Simulation summary

Crystal  Space group  System  Method  Result  lab value
hexagonal K2SiF6  P63mc  -  an estimate of Eu²⁺'s light (r2SCAN+U ΔSCF and a learned potential's force constants, scaled to measurement)  predicted 5d → 4f emission energy E$_{em}$ of Eu²⁺ 3.56 eV  -
shandite-type Pd$_3$Tl$_2$S$_2$  -  (0001) surface plane, another cut of the same face  r2SCAN+rVV10  surface energy σ 0.54 J/m2  -
pyrite-type NiS$_2$  Pa$\bar{3}$, No. 205  -  PBE  magnetic moment per atom 0.00 μ_B/atom  -
RbNa2BaH5  Pmmm  -  the learned potential PET-MAD, at its own relaxed structure and not DFT's  volume after relaxation with a machine learning potential 18.09 Å3/atom; formation energy ΔE$_f$ with structures relaxed and evaluated by a machine-learned interatomic potential -0.335 eV per atom; ΔE$_{MLIP}$ vs. competing phases (all phases MLIP-relaxed) 68 meV per atom  -
antiferrodistortive SrTiO$_3$  -  -  evGW0  calculated band gap E$_g$ 4.03 eV  band gap = 3.26 eV (perovskite, single crystal, 3 K, optical absorption)
diamond (111) terminated with 2/3 N and 1/3 OH under +1.5% strain  -  -  PBEsol  grafting energy 0.984 eV per site  -
jadeite-type NaAlGe$_2$O$_6$  -  -  r2SCAN  volume 11.1 Å3/atom  -
Li1 Mg1 O12 Ta4  Cmmm, No. 65  -  r2SCAN  crystallographic density D$_x$ 7.59 g/cm3; energy above the convex hull of competing phases 81 meV per atom; cohesive energy (E$_{coh}$) 6.76 eV per atom; D(E$_F$) 0.26 per eV per atom  -